Simulation summary

Calculations on a sheet of VS2 with r2SCAN yield an E_vac − E_VBM of 6.26 eV.

Calculations on γ'-molybdenum monocarbide with PBE (remark: doubtful: it includes the strain energy of another functional's geometry) yield a formation energy per atom of -0.07 eV atom⁻¹. When MoC (phase not stated) is measured, the formation enthalpy is -28.5 kJ/mol, or -0.148 eV/atom (298.15 K).

With B3LYP, we obtain for TiSiO4 (space group P-6m2) (-0.5% uniaxial strain along [11-20]) a calculated smallest valence-to-conduction band gap at the same k-point of 5.740 eV.

With PBE, we obtain for NaLiS2 (space group P3m1) (P3m1 atomic arrangement with 75% mixed pairs) a total energy with respect to the P3m1 configuration with 50% unlike-atom pairs of -16.16 meV/atom.

With revTPSS, we obtain for NbW2Mo3C6 (space group P3m1) an electronic density of states near the Fermi level (within about 0.4 eV) of 0.284 states/eV per atom.

Calculations on CuCo7 (space group P4/mmm) with MACE-MPA-0 (machine-learned potential) yield an incompressibility of 191 GPa.

With PBE0@PBE, we obtain for SnWO5 (space group Pm) ([100]–[010] shear strain: +5.4%) (remark: doubtful: the cells may differ in a second way, such as a distortion that only some of them made, so their differences needn't come from the stated change) a calculated electronic band gap of 3.12 eV.

Calculations on HgSiN2 (space group P3m1) (+1.2% (11-20) biaxial strain) with PBE yield an atomic volume of 12.8 Å^3/atom.

Calculations on TiMoN2 (space group R-3m) with MACE-MPA-0 (machine-learned potential) yield an elastic stiffness coefficient c44 of 142.0 GPa, a Poisson's ratio (Hill) of 0.320, a longitudinal sound velocity vl (polycrystalline) of 7.730 km/s, a shear sound speed (polycrystalline) of 3.980 km/s and a θD^el of 617.8 K.

With HSE06@PBE, we obtain for Ga3AlAs4 (space group Pm) (+2% (001) biaxial strain) a calculated electronic band gap of 1.18 eV. When Ga0.75Al0.25As (alloy, F-43m) is measured, the band gap is 1.81 eV (film, 300 K, direct, reflectivity).

With PET-OMat-S (machine-learned potential), we obtain for HfMoN2 (space group P-6m2) an incompressibility of 286 GPa.

With TPSS, we obtain for CoIr3Ni2Si3 (space group P3m1) a calculated electronic band gap of 0.00 eV.

Calculations on Y2Al2GeSi (space group Amm2) with PBEsol yield a longest Ge–X distance (X = first-shell neighbor) of 3.029 Å.

Calculations on AuCuSn2 (space group Pmma) (under uniaxial strain of +3% in the [010] direction) with SevenNet-0 (machine-learned potential) yield a strain energy Es of 1.622 meV/atom and an axial stress under uniaxial loading (tensile positive) of 0.741 GPa.

With PBE, we obtain for CsGeI2Br (space group Pmmm) (under uniaxial strain of +1% in the [100] direction) (remark: doubtful) a me* of 0.21 m_0.

Calculations on hexagonal tungsten mononitride (space group P-6m2) (under uniaxial strain of +1.6% in the [1-100] direction) with LDA yield an electronic density of states near the Fermi level (within about 0.2 eV) of 0.481 states/eV per atom, a ⟨vF⟩ of 7.369 10⁵ m/s, a strain energy Es of 4.510 meV/atom and an axial stress under uniaxial loading (tensile positive) of 9.105 GPa.

With HSE06@PBE, we obtain for Na2GeO3 (space group Cmc21) a calculated electronic band gap of 4.84 eV.

With HSE03, we obtain for MgZnBi4O12 (space group Pm) ((001) biaxial strain, ε∥ = +1.6%, ε⊥ = 0) a calculated electronic band gap of 0.73 eV.

With PBEsol, we obtain for Li4NbAu3O8 (space group C2/m) a theoretical density of 7.602 g/cm^3, an average nearest-neighbor distance of 2.036 Å, a lattice parameter a of 11.53 Å, a length of lattice vector b of 5.804 Å, a unit cell dimension c of 5.921 Å and an interaxial angle β in the conventional cell of 112.3 deg.

Calculations on AuGaTe2 (space group R3m) with r2SCAN (remark: doubtful: it includes the strain energy of another functional's geometry) yield a formation energy per atom of -0.21 eV atom⁻¹.

Calculations on LiTmLa2Ni3 (space group Cmcm) with PBE yield a formation energy per atom of -0.28 eV atom⁻¹.

With PBEsol, we obtain for lithium nickel oxide (LiNiO2) (space group P4/mmm) a formation energy per atom of -1.22 eV atom⁻¹. Experiment gives LiNiO2 (R-3m) a formation enthalpy of -593.2 kJ/mol (powder, 298 K, high-temperature oxide melt drop solution calorimetry).

With AM05, we obtain for wurtzite CdS (space group P63mc) (+3% uniaxial strain along [11-20]) (remark: without LO-TO splitting) a maximum zone-center phonon frequency (no LO-TO splitting) of 289 cm-1. Measurements on CdS (F-43m) find a highest zone-centre phonon of 246 cm⁻¹ (film, 4.1 nm, 100 K, in situ resonant Raman).

With PBEsol, we obtain for MoSiC2 (space group R3m) a formation energy per atom of 0.28 eV atom⁻¹.